Calculated properties

* tetragonal Al$_2$GaN$_4$Sc (P4mm), -1% [001] uniaxial strain: PBEsol atomic volume 9.4 Å³ per atom
* MoPt (Pmma), +1.5% biaxial strain in the (010) plane: PBEsol atomic volume 15.2 Å³ per atom
* rhombohedral Ge$_2$MoZr (R$\bar{3}$m): PET-OMAD-S (machine-learned potential) atomic volume 17.9 Å³ per atom
* beta-LiAl (Fd-3m), at 10 GPa: r²SCAN atomic volume 13.7 Å³ per atom
* AlCNb$_2$ MAX phase: r²SCAN atomic volume 14.5 Å³ per atom
* tetragonal Ge$_2$Pd$_2$Sr (I4/mmm): MACE-MPA-0 (machine-learned potential) atomic volume 20.4 Å³ per atom
* cubic Mo (Im$\bar{3}$m): MACE-MPA-0 (machine-learned potential) atomic volume 15.6 Å³ per atom [observed: volume 15.58 Å³/atom (diffraction)]
* orthorhombic CdS (Cmc2$_1$): PBEsol atomic volume 24.8 Å³ per atom [observed: CdS (F-43m): volume 24.81 Å³/atom (diffraction)]
* CsCl-type AgMg: PBEsol atomic volume 17.7 Å³ per atom [observed: volume 16.85 Å³/atom (diffraction)]
* cubic ordered AlSb$_{0.25}$As$_{0.75}$ (P$\bar{4}$3m): PBEsol atomic volume 24.4 Å³ per atom
* antiperovskite Ca3NBi (Pm-3m): PBEsol atomic volume 22.8 Å³ per atom [observed: volume 23.36 Å³/atom (diffraction)]
* ferroelectric NNaO$_2$, -1% (010) biaxial strain: LDA atomic volume 11.9 Å³ per atom [observed: unstrained NNaO2 (Imm2): volume 13.92 Å³/atom (diffraction)]
* fcc Ca (Fm-3m): PBE atomic volume 42.2 Å³ per atom [observed: volume 43.63 Å³/atom (299 K, diffraction)]
* cubic HfSiTi (F$\bar{4}$3m): LDA (remark: doubtful) atomic volume 19.1 Å³ per atom
* zinc-blende BeSe (F-43m), +1.2% uniaxial strain along [110]: GFN1-xTB (tight binding) atomic volume 17.1 Å³ per atom
* hexagonal CaCuP (P6$_3$/mmc): PBEsol atomic volume 17.8 Å³ per atom
* GaBP2 (P3m1): PBEsol+D3 atomic volume 15.6 Å³ per atom
* PdAuInSb (P3m1): PBEsol atomic volume 21.0 Å³ per atom
* fluorite-type NbH2 (Fm-3m): LDA atomic volume 7.5 Å³ per atom [observed: volume 7.92 Å³/atom (diffraction)]
* tetragonal ordered In$_{0.5}$Al$_{0.5}$Sb (P$\bar{4}$m2), -2.25% (001) biaxial strain: r2SCAN+D4 atomic volume 31.1 Å³ per atom
* tetragonal LaRu$_2$Si$_2$ (I4/mmm): optB88-vdW atomic volume 18.0 Å³ per atom
* Nowotny–Juza AsLiMg: PBEsol atomic volume 19.5 Å³ per atom
* face-centered cubic Au, 12 GPa: LDA atomic volume 15.7 Å³ per atom [observed: Au (Fm-3m) at ambient pressure: volume 16.96 Å³/atom (diffraction)]
* hexagonal CuIr (P$\bar{6}$m2): PET-OMAD-S (machine-learned potential) atomic volume 13.0 Å³ per atom